Calculated properties

crystal & space group & system & functional & remark & result & experiment \\
\hline
Cd$_{3}$S$_{2}$Se & C2 & substitutional bismuth on the selenium site, substitution level 1/4 & PBE+D3 & doubtful & net μ$_{spin}$ per cell 0.257 μ_B; maximum atom-resolved spin moment 0.055 μ_B & - \\
ordered Mg$_{0.25}$Zn$_{0.75}$O (11$\bar{2}$0) surface & P3m1 & slab thickness = 6.5 Å & PBE+D3(BJ) & - & calculated bandgap 2.0 eV & Mg0.25Zn0.75O (alloy, P63mc): band gap 3.83 eV (film, optical absorption) \\
ZnS & P3m1 & substitutional chlorine on the sulfur site (site 8 of 8), Cl doping level: 12.5% & GGA-PBE & doubtful & net μ$_{spin}$ per cell 0.225 μ_B; maximum atom-resolved spin moment 0.072 μ_B & - \\
Bi & - & film with its surfaces parallel to the (0001) planes, ≈8 Å thick, Bi → Sn substitution at the outermost Bi sites & GGA-PBE & - & electronic DOS in a window of about ±0.2 eV centered on the Fermi energy 0.838 states/eV per atom & - \\